Calculated properties

Formula, Space group, System, Method, Calculated VBM–CBM gap [eV], experimental value
In4MnPd5, P4/mmm, lattice parameters set to Mg4MnPd5 values, DFT-HSE06, 0.0, -
Pd4Ag2Au, Immm, -, DFT-HSE06, 0.0, -
sodium chloride, R3m, -, DD-r²SCANH, 8.8, NaCl (Fm-3m): band gap 9.0 eV
Na2Se5, C2/m, shear strain of +2.25% between the [001] and [010] directions, DFT-HSE06, 1.1, -
tetragonal silver gallium sulfide, -, "(110) biaxial strain, ε = -1.6%", GLLB-SC, 2.4, "unstrained AgGaS2 (I-42d): band gap 2.64 eV (300 K, direct, absorption)"
Ge2O8SiSn, Cmmm, -, DFT (LDA), 1.8, -
trinickel tetraselenide, C2/m, lattice parameters set to Pd3Se4 values, HSE12s, 0.0, "unstrained Ni3Se4 (C2/m): band gap 0 eV (metallic, no gap)"
Pt3TiTeSe7, Cm, -, mBEEF, 0.0, -